PBEsol predicts that tetragonal ThIrPd$_2$ (P4/mmm, tetragonal) has a calculated band gap of 0.00 eV. r2SCAN gives tetragonal Sn$_7$SiO$_4$ (P$\bar{4}$, tetragonal) a calculated band gap of 0.00 eV. DD-r2SCANH with spin-orbit coupling predicts that tetragonal strontium zincate (I$\bar{4}$m2, tetragonal) has a calculated band gap of 5.28 eV. When SrZnO2 (Pnma) is measured, the band gap is 3.95 eV (nanostructure, optical absorption edge). r2SCAN predicts that Zn2GaAs5 (I-42m) (no spin) has a calculated band gap of 0.00 eV. r2SCAN predicts that rhombohedral Rb$_2$Sn$_2$O$_3$ (R$\bar{3}$m, rhombohedral) has a calculated band gap of 1.37 eV. HSE06 predicts that tetragonal Zn$_2$AuInSn$_2$Te$_8$ (P$\bar{4}$, tetragonal) has a calculated band gap of 0.93 eV. GW (G₀W₀@r2SCAN) gives tetragonal Na$_2$PtH$_4$ (I4/mmm, tetragonal) a calculated band gap of 4.46 eV. G0W0 with spin-orbit coupling predicts that zinc-blende gallium monophosphide (F$\bar{4}$3m, cubic) has a calculated band gap of 2.39 eV. As measured, it has a band gap of 2.26 eV (300 K). HSE06 predicts that rhombohedral Li$_5$Nb$_5$Rh$_5$Tl$_2$In$_3$ (R3m, rhombohedral) has a calculated band gap of 1.21 eV. HSE06 predicts that hexagonal TaOCl$_3$ (P6$_3$/m, hexagonal) has a calculated band gap of 4.39 eV. HSE06 gives monoclinic Cu$_2$CdGeTeSe$_3$ (Cm, monoclinic) a calculated band gap of 0.79 eV. HSE06 predicts that NaInTe2 (I4/mcm) has a calculated band gap of 1.34 eV. HSE06 predicts that rhombohedral GaAlAsP (R3m, rhombohedral) has a calculated band gap of 2.07 eV. r2SCAN predicts that orthorhombic Rh$_2$B (Pbcn, orthorhombic) has a calculated band gap of 0.00 eV. HSE06 predicts that cubic Gd$_3$O$_3$N (I4$_1$32, cubic) has a calculated band gap of 3.05 eV. HSE06 gives cubic CsKI$_2$ (Fd$\bar{3}$m, cubic) a calculated band gap of 4.94 eV. HSE06 predicts that cubic Na$_2$Sn$_2$O$_3$ (I2$_1$3, cubic) has a calculated band gap of 0.53 eV. HSE06 gives hexagonal radium oxide (P6$_3$/mmc, hexagonal) a calculated band gap of 3.30 eV. HSE06 predicts that delafossite YCuO$_2$ (R$\bar{3}$m, rhombohedral) has a calculated band gap of 3.91 eV. Experiment gives YCuO2 (phase not stated) an optical gap of 3.5 eV. HSE06 gives monoclinic ZrSn$_7$O$_{16}$ (P2/m, monoclinic) a calculated band gap of 3.12 eV. HSE06 gives monoclinic SnMo$_2$O$_8$ (C2, monoclinic) a calculated band gap of 2.64 eV. HSE06 gives rhombohedral PbGeTe$_2$ (R3m, rhombohedral) a calculated band gap of 1.07 eV. DD-RSH-CAM with spin-orbit coupling gives MgZr2O5 (Cmcm) a calculated band gap of 7.77 eV. DD-r2SCANH with spin-orbit coupling predicts that Cs2In2O3 (P213) has a calculated band gap of 4.46 eV.